First-principles data

| Compound | Symmetry | Case | observed | Method | Remark | Electron affinity [eV] |
|---|---|---|---|---|---|---|
| Bi2In2As3Br3 | No. 8 | 2D slab, 1 monolayer | - | LDA | doubtful | 4.96 |
| Sn2S3Se | Pm | sheet, 2 layers | - | vdW-DF-cx | - | 5.30 |
| LuNbO4 | P21 | (001) surface, 10.7 Å film | - | PBEsol | - | 0.92 |
| Si2CGe | No. 156 | (11-20) slab, t_film = 3.5 Å | - | PBE+D3(BJ) | - | 4.52 |
| ordered W0.5Mo0.5S2 | No. 12 | 2D slab, 1 monolayer | - | HSE06@PBE | - | 3.60 |
| Al2B2As3Sb | No. 8 | (010) slab, t_film = 3.7 Å | - | PBEsol | - | 4.02 |
| ordered Ge0.8Si0.2 | No. 12 | (100) slab, 11.6 Å thick hydrogen-passivated film | - | PBE | - | 3.77 |
| alpha-GeSe | Pnma | sheet, 3 layers | GeSe (Pnma): electron affinity = 4.27 eV (ionisation energy less the band gap) | HSE06@PBE | - | 3.40 |
| Pb6S5Se | P-3m1 | (10-10) surface, 7.4 Å film | - | HSE06@PBE | - | 4.00 |
| MgZn2SeTe2 | No. 44 | (010) slab, t_film = 8.6 Å | - | HSE06@PBE | - | 3.53 |
| antifluorite Rb2S | - | (111) slab, t_film = 18.1 Å | - | PBE | - | 1.11 |
| Lu2Sc3N5 | No. 71 | (010) slab, t_film = 6.9 Å | - | PBE | - | 3.13 |